DFT results

WMoO₆ (space group P4mm), -1.2% biaxial strain parallel to (110) | PBEsol (remark: doubtful: the cells may differ in a second way, such as a distortion that only some of them made, so their differences needn't come from the stated change) | average distance from each atom to its closest neighbor 1.809 Å | largest Mo–ligand distance in the first coordination shell 1.907 Å
Ga₂In₃Sb₅ (space group R3m), ε_biax = +1.5% in the (0001) plane, all other strains zero | PBEsol | energy relative to the unstrained structure 4.592 meV/atom | mean biaxial stress (tension positive) 1.510 GPa
MoVTaP₃ (space group P-6) | PET-OMAD-S (machine-learned potential) | incompressibility 197 GPa
HfZr2Se6 (space group Immm) | PBEsol (remark: doubtful) | mean density of states in a window of roughly ±0.2 eV centred on E_F 0.394 states/eV per atom
Cd₄SSe₃ (space group Pmmm) | r²SCAN (remark: doubtful: the gap is so narrow that the bands may be crossed or inverted) | calculated min. direct gap 0.240 eV
PtIrGeSi (space group Pm), +1.2% biaxial strain parallel to (001) | PET-OMAD-S (machine-learned potential) | energy relative to the unstrained structure 3.998 meV/atom | mean biaxial stress (tension positive) 3.461 GPa
Hg₂CdSe₃ (space group Imm2) | RPBE (remark: without LO-TO splitting) | maximum zone-center phonon frequency (no LO-TO splitting) 180 cm-1
Co₂VTiSi₂ (space group P2₁/m), -1% biaxial strain parallel to (001) | LDA | largest Co–ligand distance in the first coordination shell 2.286 Å | strain along the (001) plane normal 0.811 %
Cu₂CdMgO₄ (space group Pm) | PBE | mean Cu-site bond distance (CN = 4) 1.992 Å
anti-CdI2-type Ti2O (space group P-3m1), -4.5% biaxial strain in the (0001) plane | PET-OMAD-S (machine-learned potential) | minimum optical phonon frequency ω_min at the Γ point (imaginary modes negative) 193.5 cm-1
hydrogen (space group Cmmm), +0.75% [010]/[100] shear strain | HSE06@PBE | calculated min. direct gap 10.35 eV [measured: unstrained H2 (solid, P63/mmc): optical gap = 11.1 eV (solid hydrogen, absorption edge, approximate)]
tin(IV) nitride (space group P31c) | PBE (remark: doubtful: it includes the strain energy of another functional's geometry) | enthalpy of formation 0.33 eV atom⁻¹
HfAl₂PbO₆ (space group Imm2), -2% biaxial strain parallel to (010) | MACE-MPA-0 (machine-learned potential) | cell volume per atom 10.8 A^3/atom
goethite (HFeO₂) (space group Pnma), ferromagnetic (010) planes stacked antiferromagnetically | PBE | cell volume per atom 8.8 A^3/atom [measured: HFeO2 (Pnma): volume = 8.63 Å³/atom (273 K, diffraction)]
sodium bismuth disulfide (space group I4₁/amd), +2% biaxial strain parallel to (001) | r²SCAN | hole conductivity effective mass (directional harmonic mean) 0.191 m₀ | energy relative to the unstrained structure 8.757 meV/atom | mean biaxial stress (tension positive) 2.941 GPa
B₄As₃Sb (space group Cm), -1% biaxial strain parallel to (001) | PBEsol (remark: without LO-TO splitting) | maximum zone-center phonon frequency (no LO-TO splitting) 716 cm-1
RuCoNi (space group C2/m), +1.5% uniaxial strain along [010] | r²SCAN | a-axis length 9.244 Å | length of lattice vector b 2.670 Å | lattice constant c 5.994 Å | volumetric mass density 10.21 g/cm3 | average distance from each atom to its closest neighbor 2.467 Å | shortest Ru–X distance (X in the first shell) 2.549 Å
PtPdTe4 (space group P21/c), +2.4% uniaxial strain along [001], other dimensions held | HSE06 | calculated bandgap 0.00 eV
Ca₂RbCsI₆ (space group P4/mmm) | PBEsol (remark: doubtful) | hole conductivity effective mass (directional harmonic mean) 1.019 m₀
Bi₂TlRbO₄ (space group C2), [100] axis strained uniaxially by -2% | PBE+D3(BJ) | calculated bandgap 2.15 eV
RhCo7 (space group Fmmm) | rev-vdW-DF2 (remark: doubtful: it includes the strain energy of another functional's geometry) | enthalpy of formation 0.05 eV atom⁻¹
AlKCs₂I₆ (space group Fm-3m) | r²SCAN | cell volume per atom 45.5 A^3/atom
SrKI₃ (space group P4/mbm) | PBEsol (remark: doubtful: it includes the strain energy of another functional's geometry) | enthalpy of formation -1.75 eV atom⁻¹
Sn4SeTe3 (space group P4/mmm), -1.5% biaxial strain in the (001) plane | PBEsol | strain along the (001) plane normal 0.145 %